Calculations on neighborite (sodium magnesium fluoride) with r2SCAN+rVV10 yield an E_form of -3.55 eV atom⁻¹. As measured, NaMgF3 (Pnma) has a formation enthalpy of -1716 kJ/mol (298 K).
With TPSS, we obtain for NbHf3Se8 (space group C2/m) (remark: doubtful: it includes the strain energy of another functional's geometry) an E_form of -1.04 eV atom⁻¹.
Calculations on Tl2HCl (space group P4/mbm) with GGA-PBEsol (remark: doubtful: it includes the strain energy of another functional's geometry) yield an E_form of -0.22 eV atom⁻¹.
Calculations on KCsBr2 (space group P-3m1) with GGA-PBEsol yield an E_form of -1.84 eV atom⁻¹.
With PBE+D3(BJ), we obtain for In2SeS (space group Cm) an E_form of -0.53 eV atom⁻¹.
With SevenNet-l3i5 (machine-learned potential), we obtain for RuTiSr2O6 (space group P4/mmm) an E_form of -2.45 eV atom⁻¹.
With GGA-PBE, we obtain for SnZrSr2O6 (space group C2/m) an E_form of -2.77 eV atom⁻¹.
Calculations on LaNi2Si2 (space group I4/mmm) with GGA-PBEsol yield an E_form of -0.82 eV atom⁻¹.
Calculations on NbTiGe2 (space group Cmmm) with LDA yield an E_form of -0.42 eV atom⁻¹.
Calculations on MgSnO2 (space group P4mm) with rVV10 yield an E_form of -1.91 eV atom⁻¹.
Calculations on FeTiCaSrO6 (space group F-43m) with GGA-PBE yield an E_form of -2.53 eV atom⁻¹.
With LDA, we obtain for GaBAs2 (space group P-6m2) an E_form of 0.73 eV atom⁻¹.
With GGA-PBE, we obtain for AuHf (space group Pm-3m) an E_form of -0.43 eV atom⁻¹.
Calculations on Pb3SiGe4 (space group P3m1) with r2SCAN+SOC (remark: doubtful: it includes the strain energy of another functional's geometry) yield an E_form of 0.25 eV atom⁻¹.
Calculations on Mo3WO12 (space group Pm) with r²SCAN (remark: doubtful: it includes the strain energy of another functional's geometry) yield an E_form of -2.12 eV atom⁻¹.
Calculations on AlGa4InSb6 (space group Cm) with PET-OMAD-S (machine-learned potential) yield an E_form of -0.11 eV atom⁻¹.